DFT-PBEsol predicts that In2AlAs3 (I-4m2) (-3% uniaxial strain along [110], other dimensions held) has a lowest optical-branch frequency at the BZ center (negative for an imaginary mode) of 40.16 cm⁻¹.
DFT (LDA) gives SiO₂ (P6₂22) a volume per atom of 13.4 A^3/atom. Experiment gives it a volume of 13.23 Å³/atom (diffraction).
DFT-PBE predicts that zincblende GaAs has a ρ_calc of 5.059 g/cm^3, an average nearest-neighbor distance ⟨d_NN⟩ of 2.489 Å, a lattice parameter a of 5.748 Å and an average nearest-neighbor distance at the 4-coordinate As site of 2.489 Å. Experimentally, GaAs (F-43m) has a density of 5.32 g/cm³ (zincblende, 300 K) and a = 5.653 Å (cubic zinc blende, XRD peak at bulk reference position).
DFT-PBEsol predicts that SrSi2 (R-3m) has an elastic Debye temperature θ_D of 411.9 K. When SrSi2 (P4332) is measured, the Debye temperature is 380 K (polycrystal, from elastic constants, quoted from Hashimoto et al.).